DFT results

Q: What does DFT (LDA) give for TiSnPtS6 (R3) (+2% (0001) biaxial strain) (remark: doubtful: it relaxed to a cell whose proportions differ from the given one's by over 8%)?
A: The calculated band gap is 0.00 eV.

Task: estimate the PET-OMAD-S (machine-learned potential) result for HfTaWN3 (P3m1).
Answer: arithmetic mean of the Voigt and Reuss shear moduli 106.3 GPa, Hill-averaged Young's modulus 288.3 GPa, c11 466.8 GPa, c12 226.7 GPa, c13 304.7 GPa and c33 399.5 GPa

Task: estimate the PET-OMat-S (machine-learned potential) result for ZrTa2SiC4 (R3m).
Answer: E_form -0.31 eV atom⁻¹

Task: estimate the DFT (LDA) result for Mo3S4Te2 (P3m1) (-3% biaxial strain in the (0001) plane, other dimensions held).
Answer: calculated band gap 0.00 eV

Q: What does DFT-PBEsol give for Cr3Te4 (C2/m)?
A: The D_calc is 6.865 g/cm3, the mean NN distance is 2.697 Å, the unit-cell edge length a is 13.68 Å, the b lattice parameter is 3.920 Å, the c lattice constant is 6.837 Å and the lattice angle β of the conventional cell is 118.5 degrees.
In the lab, it shows a = 13.985, b = 3.934, c = 6.866 Å (monoclinic NiAs-derived, ordered Cr vacancies, ceramic, 300 K, powder XRD, on the paper's own axes).

Task: estimate the SevenNet-l3i5 (machine-learned potential) result for Sc3Rh2Ag3 (P-62m).
Answer: E_form -0.60 eV atom⁻¹

Q: What does PBEsol+DMFT give for MnPd2Li (Fm-3m)?
A: The long-time d-shell moment in the paramagnet (maximum over sites) is 4.014 Bohr magnetons and the largest instantaneous d-shell magnetic moment is 4.093 Bohr magnetons.

Q: What does hybrid DFT (HSE06) give for BaMgPH (P4/nmm) (on the lattice of BaMgAsH)?
A: The calculated lowest direct band-gap energy E_dir is 2.327 eV, the arithmetic mean of the Voigt and Reuss shear moduli is 24.31 GPa, the Hill-averaged Young's modulus is 59.03 GPa, the c11 is 88.84 GPa, the c12 is 5.59 GPa and the c13 is 20.63 GPa.

Task: estimate the optB88-vdW result for C20H14N2 (P-1) (at 1 GPa).
Answer: calculated lowest direct band-gap energy E_dir 2.147 eV

Q: What does optPBE-vdW give for UFe2Ge2 (I4/mmm) (+2% uniaxial strain parallel to [001])?
A: The total magnetic moment per atom is 0.20 μ_B/atom.

Task: estimate the rMS-RPBEl result for KNaSrCaCl6 (R3) (remark: doubtful: it includes the strain energy of another functional's geometry).
Answer: E_form -2.18 eV atom⁻¹

Task: estimate the rMS-RPBEl result for SrCd3Ga2 (P6/mmm).
Answer: density of states within about 0.2 eV of the Fermi energy 0.332 states/eV per atom

Q: What does r²SCAN+D4 give for InGa3S4 (R3m) (at 4 GPa)?
A: The calculated band gap is 1.47 eV.

Task: estimate the Tersoff (force field) result for GeSi5 (P2/c) (+3% (001) biaxial strain).
Answer: strain energy 15.82 meV/atom and average in-plane normal stress (+ tensile, − compressive) 4.029 GPa

Task: estimate the OFR2 result for VNb7 (P4/mmm).
Answer: density of states within about 0.2 eV of the Fermi energy 1.577 states/eV per atom

Q: What does rev-vdW-DF2 give for Mo4SSe3Te4 (Cm) (at 4 GPa)?
A: The V/N is 21.0 Å^3/atom.

Q: What does DFT (r2SCAN) give for AgAu3In (C2/c) (remark: without LO-TO splitting)?
A: The highest-frequency Γ mode without LO–TO splitting is 152 cm-1.

Task: estimate the hybrid DFT (HSE06) result for SrCuSb (P4/nmm).
Answer: calculated band gap 0.00 eV

Q: What does hybrid DFT (HSE06) give for Ta4RhAl (I422)?
A: The E_form is -0.30 eV atom⁻¹.

Task: estimate the DFT (r2SCAN) result for Sc4Hf2TlIn (P4/mmm) (+1.5% (001) biaxial strain).
Answer: V/N 23.1 Å^3/atom

Task: estimate the rVV10 result for CClAs (I4mm).
Answer: c11 5.52 GPa, c12 7.51 GPa, c13 2.29 GPa, c33 17.91 GPa and c44 -2.11 GPa

Q: What does hybrid DFT (HSE06) give for orthorhombic perovskite CdTiO3 (Pnma) (+0.8% uniaxial strain parallel to [001])?
A: The strong-absorption onset (α = 10 μm⁻¹) is 4.031 eV, the reflectance R at λ = 589 nm is 17.56 %, the refractive index at 589 nm is 2.443, the extinction coefficient at 589 nm is 0.000, the refractive index at 193 nm is 1.810 and the extinction coefficient at 193 nm is 1.109.

Q: What does DFT (r2SCAN) give for SnSe (I4/m) (+1.6% (001) biaxial strain)?
A: The V/N is 35.1 Å^3/atom.
As measured, unstrained SnSe (Fm-3m) has a volume of 27.27 Å³/atom (diffraction).

Q: What does DFT (r2SCAN) give for Rb2SrF2I2 (I4/mmm) (remark: without LO-TO splitting)?
A: The highest-frequency Γ mode without LO–TO splitting is 285 cm-1.